With LAK, we obtain for orthorhombic Pt$_{2}$Ir$_{2}$Pb$_{4}$C$_{3}$N [Fmmm] a density of states within about 0.4 eV of the Fermi level of 0.357 states/eV per atom. Calculations on cubic InTlCs$_{2}$F$_{6}$ [Fm$\bar{3}$m] with DD-RSH-CAM yield a calculated band gap of 7.43 eV. With hybrid DFT (HSE06), we obtain for tetragonal NiTiBaAs$_{2}$ [I$\bar{4}$m2] a calculated smallest direct gap of 0.479 eV. With SevenNet-0 (machine-learned potential), we obtain for orthorhombic HfSc$_{2}$Te$_{4}$ [Cmmm] a lowest optical phonon at the zone centre (negative if imaginary) of -35.73 cm⁻¹. Calculations on rhombohedral SnCr$_{2}$CoO$_{6}$ [R3] with HISS yield a largest spin moment on one atom of 2.684 μB. Calculations on Ba2SrPbPt2O6 [Cm] (+0.8% biaxial strain in the (010) plane) with hybrid DFT (HSE06) yield a calculated smallest direct gap of 2.130 eV, an energy relative to the unstrained cell of 1.166 meV/atom and a mean in-plane stress, positive in tension of 1.380 GPa. Calculations on In2Ga2STe3 [P3m1] with rVV10 (remark: without LO-TO splitting) yield a highest zone-center phonon frequency of 264 cm⁻¹. With DFT (r2SCAN), we obtain for TiSiO4 [Pmc21] a volume of 13.3 Å³ per atom. With PET-MAD-S 1.6 (machine-learned potential), we obtain for tetragonal ordered Cd$_{0.8}$Hg$_{0.2}$Se$_{0.2}$Te$_{0.8}$ [I$\bar{4}$] (ε_[110] = +2.4%, uniaxial) (remark: without LO-TO splitting) a highest zone-center phonon frequency of 164 cm⁻¹. With AM05, we obtain for rhombohedral AgLu$_{2}$C [R$\bar{3}$m] a formation energy of -0.27 eV per atom. With rev-vdW-DF2, we obtain for SiSb2Te4 [R-3m] (remark: without LO-TO splitting) a highest zone-center phonon frequency of 220 cm⁻¹. With MACE-MPA-0 (machine-learned potential), we obtain for tetragonal ordered Mg$_{0.5}$Hg$_{0.5}$Se [I$\bar{4}$2d] a formation energy of -0.73 eV per atom. With DFT (r2SCAN), we obtain for orthorhombic PbCsBr$_{3}$ (ε_[001] = +0.8%, uniaxial) a lattice constant a of 9.821 Å, a lattice constant b of 4.605 Å, a lattice constant c of 17.08 Å, a density of 4.987 g/cm³, a mean distance to the nearest neighbour of 3.117 Å and a shortest distance from Br to its first shell of neighbours of 2.867 Å. In the lab, PbCsBr3 (Pnma) shows a = 8.261 Å (powder XRD, on the paper's own axes). In the lab, unstrained PbCsBr3 (orthorhombic, Pnma) shows a density of 4.87 g/cm³ (300 K). With vdW-DF-cx, we obtain for orthorhombic Tl$_{4}$As$_{3}$Bi [Amm2] a density of states within about 0.2 eV of the Fermi level of 0.183 states/eV per atom. With PET-OMat-S (machine-learned potential), we obtain for cubic Ir$_{7}$Fe [Fm$\bar{3}$m] (remark: not the ground state) a formation energy of -0.03 eV per atom. Calculations on orthorhombic Zn$_{2}$MgSSe$_{2}$ [Cmc2$_{1}$] with vdW-DF2 yield a mean electron effective mass of 0.14 electron masses.